r²SCAN gives Ge1 O4 Zr1 (P4/nbm, No. 125) an electron effective mass of 1.16 m_e.
WC gives Ag1 Al1 Cu1 Pt1 (Pmmm, No. 47) a density of states within about 0.2 eV of the Fermi level of 0.381 states/eV per atom and a mean Fermi velocity of 6.872 10⁵ m/s.
In the lab, AgLi2Sb (F-43m) shows a volume of 17.83 Å³/atom (diffraction). r²SCAN gives AgLi2Sb (Fm-3m) a volume of 17.7 Å³/atom.
PBE+D3(BJ) gives ordered W0.5Mo0.5SSe (P-6m2, No. 187) (+3.6% (0001) biaxial strain) a volume of 19.6 Å³/atom.
GGA-PBEsol predicts that ZrTiN2 (P4/mmm) has a formation energy of -1.88 eV/atom.
GGA-PBE predicts that Zr4SiGe3 (Pmm2) has a formation energy of -0.56 eV/atom.
PET-MAD-S 1.6 (machine-learned potential) gives C5 Hf1 Nb2 Ta2 (R-3m, No. 166) (-1.5% (0001) biaxial strain) an energy relative to the unstrained cell of 7.080 meV/atom and a mean in-plane stress, positive in tension of -6.595 GPa.
GGA-PBEsol predicts that NiAg3In8 (C2) (remark: doubtful) has a density of states within about 0.4 eV of the Fermi level of 0.373 states/eV per atom.
LDA gives Cd2 Li1 Ru1 (Fm-3m, No. 225) (remark: without LO-TO splitting) a highest zone-center phonon of 350 cm-1.
SevenNet-l3i5 (machine-learned potential) predicts that Fe1 Pb1 Ru2 (Fm-3m, No. 225) has a lowest optical phonon at the zone centre (negative if imaginary) of 96.28 cm⁻¹.
SCAN gives Co6 Ge6 Mg1 (P6/mmm, No. 191) a density of states within about 0.4 eV of the Fermi level of 0.442 states/eV per atom.
GGA-PBE gives C1 N1 Nb1 Zr1 (Pmm2, No. 25) a formation energy of -0.64 eV/atom.
GGA-PBEsol predicts that Si2As2O (Cmc21) (-1.5% biaxial strain in the (100) plane) has a longest distance from O to its first shell of neighbours of 1.674 Å and a strain normal to the (100) plane of 0.380 %.
GGA-PBEsol predicts that Hg2 Sn1 (Fm-3m, No. 225) has a density of states within about 0.2 eV of the Fermi level of 0.358 states/eV per atom, a mean Fermi velocity of 10.57 10⁵ m/s, an elastic constant C11 of 47.54 GPa, an elastic constant C12 of 44.06 GPa and an elastic constant C44 of -1.29 GPa.
In experiments on Al1 Ga2 N3 (alloy, P63mc), the band gap is 4.09 eV (film, photoluminescence peak). HSE06@PBE gives Al1 Ga2 N3 (Imm2, No. 44) a computed band gap of 3.56 eV.
In the lab, unstrained Ca1 O3 Ti1 (Pnma) shows a band gap of 3.5 eV (approximate value). r²SCAN gives Ca1 O3 Ti1 (Pm-3m, No. 221) (in the unit cell of CaSnO3) a computed band gap of 1.98 eV.
vdW-DF-cx gives γ-MgH2 (Pbcn, No. 60) (+1% (001) biaxial strain) a hole mass (harmonic mean over directions) of 1.116 m_e, an energy relative to the unstrained cell of 0.564 meV/atom and a mean in-plane stress, positive in tension of 0.921 GPa.
rigid-ion Morse (force field) predicts that BaCaTi2O6 (P4mm) (remark: doubtful: it relaxed to a cell whose proportions differ from the given one's by over 8%) has a bulk modulus of 168 GPa.
GGA-PBEsol predicts that ordered Hf0.6Ti0.4N (R-3m, No. 166) (-1.5% (0001) biaxial strain) has a strain normal to the (0001) plane of 1.233 %.
rev-vdW-DF2 predicts that Hf1 S1 Se1 (R3m, No. 160) has a computed band gap of 0.21 eV.
HSE03 gives ordered Hf0.5Zr0.25Ti0.25O2 (C222, No. 21) a computed smallest direct gap of 4.286 eV.
GGA-PBE gives Fe1 S2 Se2 Zr2 (Cm, No. 8) a magnetic moment of 0.29 μB/atom.
TPSS gives Cr2 Nb1 Si6 (C222, No. 21) (-2% (001) biaxial strain) a computed band gap of 0.00 eV.
LDA predicts that Br1 Cs2 I5 Zr1 (I4mm, No. 107) has a formation energy of -1.69 eV/atom.